Computed values

At the HSE06 level, ScGeS (space group P4/nmm) (on the lattice of YGeS) shows a near-Fermi-level density of states (DOS, window half-width ≈ 0.2 eV) of 0.285 states/eV per atom.
According to r2SCAN, PtCu (space group P4/mmm, No. 123) has a near-Fermi-level density of states (DOS, window half-width ≈ 0.2 eV) of 0.912 states/eV per atom, an avg. Fermi velocity v$_F$ of 4.020 10⁵ m/s, an orientationally averaged unscreened plasma frequency of 6.900 eV, an intraband plasma frequency ω$_p$ (E ∥ ab) of 7.143 eV, an intraband plasma energy for polarisation parallel to the c axis of 6.388 eV and a direction-averaged ρλ of 6.952 10⁻¹⁶ Ω m².
According to r2SCAN+rVV10, Co$_4$GaAl$_2$Sn (space group Pmmm, No. 47) has a near-Fermi-level density of states (DOS, window half-width ≈ 0.4 eV) of 0.386 states/eV per atom, a spin polarization around the Fermi energy of 23.55 %, a largest atomic spin magnetic moment of 0.837 μB and a mixing energy relative to Co$_4$GaAl$_3$ and Co$_4$GaSn$_3$ in the Pmmm structure of 20.44 meV per atom.
According to PBEsol, BeMgZn$_2$S$_4$ (space group P$\bar{4}$2m, No. 111) (under biaxial strain of -1.5% in the (100) plane) has a ΔE vs. the undeformed cell of 2.548 meV per atom and a half-trace of the in-plane stress tensor (compression negative) of -1.489 GPa.
According to r2SCAN, Sc$_2$GaAl$_2$N$_5$ (space group I$\bar{4}$m2, No. 119) has an average electron effective mass of 0.46 m_0.
According to DD-RSH-CAM, manganese(II) telluride (space group Cmc2$_1$, No. 36) (under biaxial strain of +2.4% in the (100) plane) has a largest atomic spin magnetic moment of 4.651 μB. Experiment gives unstrained MnTe (P63/mmc) an ordered moment of 4.35 μB (single crystal, for Mn, single-crystal neutron diffraction at 90 K).
According to HSE06, MgSnSe$_2$ (space group P$\bar{3}$m1, No. 164) has a formation enthalpy of -0.82 eV per atom.
According to PBEsol, B$_3$AlAsSb$_3$ (space group R3m, No. 160) has a K$_0$ of 78 GPa.
At the r2SCAN level, PdPt$_5$Ag$_2$ (space group Immm, No. 71) (under uniaxial strain of +0.8% in the [001] direction) shows a near-Fermi-level density of states (DOS, window half-width ≈ 0.2 eV) of 0.859 states/eV per atom, a ΔE vs. the undeformed cell of 0.466 meV per atom and a uniaxial stress σ (positive in tension) of 1.124 GPa.
According to BEEF-vdW, TiNb$_2$Al (space group P4$_2$/mmc, No. 131) has a formation enthalpy of -0.20 eV per atom.
At the HSE06 level, InGa$_2$NAs$_2$ (space group Imm2, No. 44) (under +2.25% shear between [100] and [001]) shows a ΔE vs. the undeformed cell of 1.795 meV per atom and a shear component of the stress tensor of 1.280 GPa.
According to DD-PBE0, Rb$_2$AuH (space group R$\bar{3}$m, No. 166) has a calculated E$_g$ (direct) of 3.739 eV.
According to r2SCAN, Ta$_3$W$_6$NbMo$_2$ (space group Immm, No. 71) has a lowest zone-center optical phonon frequency (negative if imaginary) of 130.5 cm^-1.
At the M11-L level, 1T-hafnium(IV) selenide shows a calculated energy gap of 1.08 eV. Experimentally, it has a band gap of 1.13 eV.
At the LDA level, Pd7Cu (space group Fm-3m) shows a cell volume per atom of 13.8 Å3/atom.
At the r2SCAN level, LiLa$_2$CuO$_2$Se$_2$ (space group P$\bar{4}$m2, No. 115) shows an a-axis lattice constant of 4.076 Å, a c-axis lattice parameter of 8.873 Å, a calculated density of 6.062 g/cm³ and a ⟨d$_{NN}$⟩ of 2.445 Å.
At the rVV10 level, SnSTe (space group P2$_1$/c, No. 14) shows a highest Γ-point phonon frequency of the simulation cell of 316.5 cm^-1.
According to AFQMC, AlSiTe (space group R$\bar{3}$m, No. 166) has an energy of cohesion of 3.907 eV per atom.
At the r2SCAN-L level, HfSnSe2Te2 (space group P-3m1) (remark: doubtful: it includes the strain energy of another functional's geometry) shows a formation enthalpy of -0.67 eV per atom.
According to optPBE-vdW, KNaBa$_2$Br$_6$ (space group R3, No. 146) (under biaxial strain of -1.5% in the (0001) plane) has a ΔE vs. the undeformed cell of 1.132 meV per atom and a half-trace of the in-plane stress tensor (compression negative) of -0.290 GPa.
According to HSE12, SbGaSe$_2$Te (space group Cm, No. 8) has a calculated E$_g$ (direct) of 0.881 eV.
At the PBEsol level, Pr2Ag2ZnHgGa4 (space group C222) shows a magnetic moment of 0.44 μB/atom.
According to rev-vdW-DF2, As$_3$BN$_4$ (space group P$\bar{4}$3m, No. 215) has a cell volume per atom of 12.3 Å3/atom.
According to HSE06, CoPt$_2$NiSi$_2$ (space group R3m, No. 160) has a calculated energy gap of 0.00 eV.
According to r2SCAN, Y2PdAg (space group Fm-3m) has a stiffness matrix element C44 of 29.44 GPa, a Poisson's ratio ν$_H$ in the Hill approximation of 0.344, an aggregate compressional wave velocity V$_P$ of 4.134 km/s, a v$_t$ (polycrystal) of 2.016 km/s and a Debye temperature from elastic wave velocities of 238.6 K.
At the optPBE-vdW level, MoNiGa (space group I4mm, No. 107) shows a calculated energy gap of 0.00 eV.
According to rev-vdW-DF2, CaAu$_3$SnGe (space group P$\bar{6}$m2, No. 187) has a near-Fermi-level density of states (DOS, window half-width ≈ 0.2 eV) of 0.479 states/eV per atom.
According to HSE06, SnGeS4 (space group I-4) (+1.5% biaxial strain in the (100) plane) has a lowest zone-center optical phonon frequency (negative if imaginary) of 79.76 cm^-1.
At the MACE-MPA-0+D3(BJ) (machine-learned potential) level, Ga2Se2S (space group Cm) shows a cell volume per atom of 22.2 Å3/atom.
According to SevenNet-l3i5 (machine-learned potential), CsLiGeF$_6$ (space group P312, No. 149) has a lowest zone-center optical phonon frequency (negative if imaginary) of 52.21 cm^-1.
According to PBEsol, GeSi$_8$C (space group R3m, No. 160) (pressure: 4 GPa) has a near-Fermi-level density of states (DOS, window half-width ≈ 0.2 eV) of 0.094 states/eV per atom.
At the r2SCAN level, Hf3PbC (space group Cmcm) (remark: without LO-TO splitting) shows a highest-frequency Γ mode without LO–TO splitting of 591 cm^-1.